DFT results

crystal; symmetry; theory; remark; cell volume per atom [Å3/atom]; observed
Sc₅RhGa₄; P4/mmm, #123; MACE-MPA-0 (machine-learned potential); -; 19; -
Sr3CaSe4; Pm-3m; PBEsol; -; 29; -
La₄CoNi₃O₁₀; P-1, #2; PBEsol; -; 12; -
RbMnP; P4/nmm; MACE-MPA-0 (machine-learned potential); -; 28; -
NbFeP; Pnma, #62; MACE-MPA-0 (machine-learned potential); -; 13; -
InGaAl₄SbAs₅; Cm, #8; r2SCAN; -; 25; -
SmCu2In; Fm-3m; SevenNet-0 (machine-learned potential); not the ground state; 19; volume = 19.07 Å³/atom (diffraction)
NaH3O2; Pbca; r²SCAN+D3(BJ)-ATM; -; 9; -
Ag₅Au₂; C2/m, #12; PBEsol; -; 17; -
Hf₄Rh₃Zn; I4/mmm, #139; PBEsol; -; 17; -
Zr₂V₂Cu₃AgGa₈; Fmm2, #42; r2SCAN; doubtful: the cells may be in different spin or electronic states, so their differences needn't come from the stated change; 16; -
InNbO₄; C2, #5; MACE-MPA-0 (machine-learned potential); -; 13; InNbO4 (P2/c): volume = 11.96 Å³/atom (diffraction)